Rb2WOCl5 [I4mm] (uniaxial [001] strain of +1.5%) was studied in r2SCAN+D3(BJ), where its atomic volume equals 26 Å^3/atom.
W2TaVC2 [Cm] was studied in DFT-HSE06, where its atomic volume equals 12 Å^3/atom.
Within HSE06+D3, zirconium(IV) sulfide (ZrS2) [P6_3mc] is found to have an atomic volume of 23 Å^3/atom.
MgScMoO4 [Imma] was studied in DFT-HSE06, where its atomic volume equals 11 Å^3/atom.
Ca2NI [P6_3/mmc] (biaxially strained by +2% in the (10-10) plane) was studied in CHGNet 0.3.0 (machine-learned potential), where its atomic volume equals 24 Å^3/atom.
MgPtCuTl [F-43m] was studied in DFT-PBEsol, where its atomic volume equals 17 Å^3/atom.
Within GAM, LaIrAu [P-6m2] (remark: doubtful: it relaxed to a cell whose proportions differ from the given one's by over 8%) is found to have an atomic volume of 24 Å^3/atom.
Within DFT-r2SCAN, MgZnO2 [Cmmm] (at a pressure of 4.5 GPa) is found to have an atomic volume of 12 Å^3/atom.
Within DFT-PBEsol, C15 TiCr2 (biaxially strained by +3% in the (001) plane) is found to have an atomic volume of 13 Å^3/atom. As measured, unstrained TiCr2 (P63/mmc) has a volume of 14.05 Å³/atom (diffraction).
Rb2LaYTe4 [P2/m] was studied in vdW-DF-cx, where its atomic volume equals 38 Å^3/atom.
Within DFT (LDA), BaMgOPo [P63mc] (+2% biaxial strain in the (0001) plane) is found to have an atomic volume of 28 Å^3/atom.
Na2TlGaSe6 [Cm] was studied in PET-OMat-S (machine-learned potential), where its atomic volume equals 29 Å^3/atom.
NaAgAl2S2Te2 [C2] was studied in DFT-HSE06, where its atomic volume equals 27 Å^3/atom.
Pb2STe [I-42d] was studied in DFT (LDA), where its atomic volume equals 39 Å^3/atom.
Within DFT-PBEsol, AgAlSeS [I2_12_12_1] is found to have an atomic volume of 22 Å^3/atom.
IrZn6 [Fm-3m] was studied in TM, where its atomic volume equals 15 Å^3/atom.
Within MACE-MPA-0 (machine-learned potential), Nb3W3Ge2Si [P-62m] is found to have an atomic volume of 16 Å^3/atom.
Sn3Mg3S5Te [P3m1] was studied in MACE-MPA-0 (machine-learned potential), where its atomic volume equals 30 Å^3/atom.
TaPt [P4/nmm] was studied in DFT-HSE06, where its atomic volume equals 17 Å^3/atom.
Hf3SiO8 [Immm] was studied in DFT-PBEsol, where its atomic volume equals 11 Å^3/atom.
Within DFT-r2SCAN, NaAg3ZrS4 [P-43m] is found to have an atomic volume of 25 Å^3/atom.
Within HSE12, ScPtPdIn [F-43m] is found to have an atomic volume of 17 Å^3/atom.
Within DFT-r2SCAN, BaSrAu2P2 [P-3m1] is found to have an atomic volume of 24 Å^3/atom.
Zr3Au2Ga [P4/mmm] was studied in HSE03+SOC, where its atomic volume equals 19 Å^3/atom.
Within Vashishta (force field), wurtzite InP [P63mc] (+0.5% uniaxial strain along [1-100]) is found to have an atomic volume of 26 Å^3/atom. When unstrained InP (F-43m) is measured, the volume is 25.27 Å³/atom (diffraction).
Within DFT-r2SCAN, wurtzite magnesium selenide (biaxially strained by -3% in the (10-10) plane) is found to have an atomic volume of 26 Å^3/atom.
KSnFI2 [P2_1/m] (biaxially strained by +1.5% in the (001) plane) was studied in SevenNet-l3i5+D3(BJ) (machine-learned potential) (remark: doubtful: it relaxed to a cell whose proportions differ from the given one's by over 8%), where its atomic volume equals 32 Å^3/atom.
Sr2Au3Ga [Pmm2] was studied in PET-OMAD-S (machine-learned potential), where its atomic volume equals 24 Å^3/atom.
Ag3Al5 [P-6m2] was studied in optB86b-vdW, where its atomic volume equals 17 Å^3/atom.
Within PET-OMAD-S (machine-learned potential), Pt4Cd [R-3m] is found to have an atomic volume of 16 Å^3/atom.
Within SevenNet-l3i5 (machine-learned potential), Ba2AgCuTe2F2 [P-4m2] (at a pressure of 1 GPa) is found to have an atomic volume of 24 Å^3/atom.
Within LC-ωPBE, LiTlGeF6 [P312] is found to have an atomic volume of 16 Å^3/atom.